Calculated properties

- SnS (#62): vdW-DF-cx volume 23.7 Å³/atom [measured: volume 24.19 Å³/atom (diffraction)]